According to PBEsol+DMFT at 600 K, CrSmTeO6 (P-31c) (remark: 4f levels left out) has a magnetic-ion character at the poorer band edge in DMFT, set to 0 if gapless or if a wide band determines the gap of 69 %.

According to QSGW, FeSi-type RuSi (P213) has a computed electronic band gap of 0.41 eV. When it is measured, the band gap is 0.31 eV (activated resistivity).

According to diffusion Monte Carlo on cohesion (with LDA's fixed nodes), KIF4 (I4/mcm) has a DMC atomization energy per atom of 2.88 eV per atom.

According to r2SCAN+rVV10, (NH4)2(H3PO4)(SO4) (Pc) has a compression modulus of 26 GPa.

At the DFT-r2SCAN level, the (0 0 1) facet of Pd3MgP2 (C2/m) shows a surface energy σ of 0.86 J m-2.

According to DFT-r2SCAN, the (30-34) facet of GaMg2 (P-62c) (remark: perhaps lowered by a distortion) has a surface energy σ of 0.77 J m-2.

According to r2SCAN0, SrHfO3 (R-3c) has a magnetic moment per atom of 0.00 μ_B/atom.

At the DFT-r2SCAN level, calcite-type GaBO3 (R-3c) shows a density ρ of 4.98 g/cc, an energy relative to competing phases of -28 meV per atom and an energy of cohesion of 5.85 eV per atom.

At the DFT-r2SCAN level, LaCaGe2 (Amm2) shows a density ρ of 5.21 g/cc, an energy relative to competing phases of 44 meV per atom, an energy of cohesion of 4.27 eV per atom and a N(EF) of 0.65 per eV per atom.

According to DFT-r2SCAN, MgAg2GeO4 (I-4) has a shear modulus of elasticity of 12 GPa and a Young's modulus of elasticity of 35 GPa.

According to r2SCAN+rVV10, the (0 0 1) facet of SnHgAg2Se2S2 (C2) has a surface energy σ of 0.41 J m-2.

At the DFT-r2SCAN level, DyTi2Ga4 (I4/mmm) (remark: 4f moments left out) shows a site magnetic moment (max.) of 0.76 μB, a magnetisation μ0M of 0.00 T, a Fermi-level spin polarization magnitude of 0.00 % and a lowest energy among non-FM spin configurations, referenced to FM of -13 meV per magnetic atom.

At the DFT-r2SCAN level, the (11-21) surface of BaAu5 (P6/mmm) shows a vacuum work function of 3.75 eV.

According to DFT-r2SCAN, AuMgY (P-62m) has a compression modulus of 78 GPa.

According to r2SCAN+rVV10, Mo2TaTi2 (R-3m) (remark: the magnetic order is undecided) has a site magnetic moment (max.) of 0.09 μB, a magnetisation μ0M of 0.03 T, a Fermi-level spin polarization magnitude of 3 % and a lowest energy among non-FM spin configurations, referenced to FM of 0.0 meV per magnetic atom.

According to anisotropic Eliashberg theory in r2SCAN, Tc2ThSi2 (I4/mmm) has a Tc (anisotropic Eliashberg, r2SCAN) of 5.4 K.